Simulation summary

We ran HSE06+D3 on triclinic C16H4Cl4N4 (space group P-1) (at 6 GPa) and found that its calculated electronic band gap is 2.2 eV.

We ran DD-r²SCANH on monoclinic Se3Te2 (space group Cc) (+2.4% biaxial strain in the (001) plane) and found that its calculated electronic band gap is 1.5 eV. As measured, Te0.4Se0.6 (alloy, P3121) has a band gap of 1.25 eV (film, transmittance and reflectance).

We ran optB86b-vdW on monoclinic HfGe3O8 (space group Cc) and found that its calculated electronic band gap is 2.6 eV.

We ran WC on CaZn (space group Cmcm) (+3.6% shear strain between [100] and [010]) and found that its calculated electronic band gap is 0.0 eV.

We ran HSE06 on KBrCl6 (space group C2/m) and found that its calculated electronic band gap is 3.1 eV.

We ran evGW0@PBEsol on InAl3P4 (space group Amm2) (-2% biaxial strain in the (100) plane) and found that its calculated electronic band gap is 2.0 eV.

When orthorhombic InGa4P3Sb2 (space group Imm2) is calculated with HSE06, the calculated electronic band gap is 0.8 eV.

When tetragonal Al2GaP2As (space group I4mm) (+1.5% biaxial strain in the (110) plane, other dimensions held) is calculated with HSE03, the calculated electronic band gap is 0.0 eV.

We ran PBEsol on orthorhombic HgZn4S3Se2 (space group Imm2) (+2.4% biaxial strain in the (100) plane, other dimensions held) and found that its calculated electronic band gap is 0.7 eV.

We ran HSE06 on tetragonal Mo5Ge3 (space group I4/mcm) and found that its calculated electronic band gap is 0.0 eV. In the lab, it shows a band gap of 0 eV (metallic, no gap).

When cubic ZrS2 (zirconium disulfide) (space group Fd-3m) is calculated with HSE06, the calculated electronic band gap is 1.3 eV. As measured, ZrS2 (phase not stated) has a band gap of 1.68 eV (indirect).

We ran PBEsol on α-quartz silica (+4.5% shear strain between [0001] and [11-20]) and found that its calculated electronic band gap is 5.6 eV. In the lab, unstrained SiO2 (quartz, P3121) shows a band gap of 9.0 eV (approximate).

When monoclinic C31H19N3 (space group Cc) (-1.5% biaxial strain in the (001) plane) is calculated with CAM-B3LYP, the calculated electronic band gap is 6.0 eV.

When hexagonal Ti4GaC2O (space group P-6m2) is calculated with HSE06, the calculated electronic band gap is 0.0 eV.

We ran HSE12s+SOC on tetragonal Sr4Au3Sb (space group I4/mmm) (-1% biaxial strain in the (001) plane) and found that its calculated electronic band gap is 0.0 eV.

When rhombohedral CsNaO8BrCl (space group R3m) is calculated with evGW0@r²SCAN, the calculated electronic band gap is 8.4 eV.